r2SCAN+U run on MnHf(BO3)2 (space group R-3) finished: enthalpy of formation = -2.94 eV atom⁻¹
r²SCAN run on Nb10Co2Pt3 (space group Pmn21), point defect V(Co)×, Co-rich regime finished: E_form = 2.18 eV
r²SCAN run on E-type gadolinium disilicate (space group Pnma), (100)-oriented surface finished: γ_surf = 1.01 J/m2
r²SCAN run on Ta6W5Hg2 (space group I4/mmm) finished: enthalpy of formation = 0.04 eV atom⁻¹
r2SCAN+rVV10 run on orthorhombic zinc silicon nitride, (120)-oriented surface finished: γ_surf = 2.46 J/m2
r2SCAN+rVV10 run on BaSn2P2 (space group R-3m) finished: crystallographic density Dx = 5.30 g/cm^3, energy above the lowest-energy combination of other phases = 6 meV atom⁻¹, cohesive energy of the solid = 3.86 eV atom⁻¹
r²SCAN run on NbSiAs (space group P4/nmm) finished: mean atomic volume = 16.2 Å³/atom [lab value: volume = 16.04 Å³/atom (diffraction)]
r2SCANh run on orthorhombic perovskite yttrium indate finished: mean atomic volume = 12.8 Å³/atom [lab value: YInO3 (P63cm): volume = 13.86 Å³/atom (diffraction)]
r²SCAN run on TiO2 (titanium(IV) oxide) (space group Pmmn), spin-unpolarized finished: calculated direct band gap = 3.48 eV [lab value: TiO2 (anatase, I41/amd): smallest direct gap = 3.5 eV]
HSE run on Cr2O3 (chromic oxide) (space group R-3c) finished: magnetic moment per atom = 0.00 μ_B/atom
r²SCAN run on ScGeSe (space group P4/nmm) finished: enthalpy of formation = -1.17 eV atom⁻¹
r2SCAN+U run on ZnMo2O4 (space group Pbcm) finished: calculated direct band gap = 2.56 eV
r²SCAN run on WCoB (space group Pnma) finished: modulus of rigidity (G) = 215 GPa, tensile modulus = 537 GPa
r²SCAN run on LiBaYS3 (space group Cmcm) finished: modulus of rigidity (G) = 29 GPa, tensile modulus = 74 GPa
r²SCAN run on CuNi40IrTe32 (space group Pm) finished: enthalpy of formation = -0.16 eV atom⁻¹
r2SCAN+rVV10 run on (CO2)5(BCl3) (space group R3) finished: magnetic moment per atom = 0.00 μ_B/atom
r²SCAN run on Co2NbGe (space group Fm-3m) finished: magnetic moment per atom = 0.74 μ_B/atom
a fit to the RPA's screening (on r2SCAN's bands) run on ZnV2O6 (zinc metavanadate) (space group Cmce) finished: range-separation parameter of the model dielectric function = 1.32 Å⁻¹
r²SCAN run on Be13C5N2 (space group Amm2) finished: crystallographic density Dx = 2.42 g/cm^3, energy above the lowest-energy combination of other phases = 46 meV atom⁻¹, cohesive energy of the solid = 5.31 eV atom⁻¹
r2SCAN+rVV10 run on CrVSbO8 (space group C2221) finished: enthalpy of formation = -1.82 eV atom⁻¹
r²SCAN run on LiGaSn (space group P63mc) finished: crystallographic density Dx = 5.17 g/cm^3, energy above the lowest-energy combination of other phases = 28 meV atom⁻¹, cohesive energy of the solid = 2.83 eV atom⁻¹, electronic DOS g(EF) = 0.09 per eV per atom
r²SCAN run on Ir2SnSb4Te (space group Pnnm), (001) surface (remark: may be polar) finished: γ_surf = 1.00 J/m2
HSE run on Ni3Ga2Ge3O12 (space group C2/m) finished: magnetic moment per atom = 0.00 μ_B/atom
r²SCAN run on SiSe2 (silicon(IV) selenide) (space group Pna21), (110)-oriented surface finished: γ_surf = 0.49 J/m2
r²SCAN run on Ca2Mg3ZnAs2P2 (space group Pm) finished: enthalpy of formation = -1.06 eV atom⁻¹
r2SCAN+rVV10 run on Zn2Be8Se7S3 (space group P1) finished: hole effective mass in the lightest direction = 0.77 m0, hole effective mass in the heaviest direction = 1.48 m0, abs(Ev↑ − Ev↓) = 0.00 eV, energy separation between the highest and second-highest valence bands at the VBM k-point = 0.02 eV
r²SCAN run on Ni12In10SnBi3 (space group R3m) finished: enthalpy of formation = -0.16 eV atom⁻¹
HSE run on BaSr2Mg2Cu2P4 (space group P-3) finished: magnetic moment per atom = 0.00 μ_B/atom
r²SCAN run on Mg2HfSn3I14 (space group P1), (01-1)-oriented surface finished: γ_surf = 0.07 J/m2
r2SCAN+rVV10 run on Th4Ge3Bi (space group Pmmm), (010)-oriented surface finished: work function = 3.83 eV
r2SCAN+rVV10 run on Ag2MoO4 (silver orthomolybdate) (space group Fddd) finished: magnetic moment per atom = 0.00 μ_B/atom
HSE06+D3 run on Cs2WS4 (cesium tetrathiotungstate) (space group Pnma) finished: enthalpy of formation = -1.10 eV atom⁻¹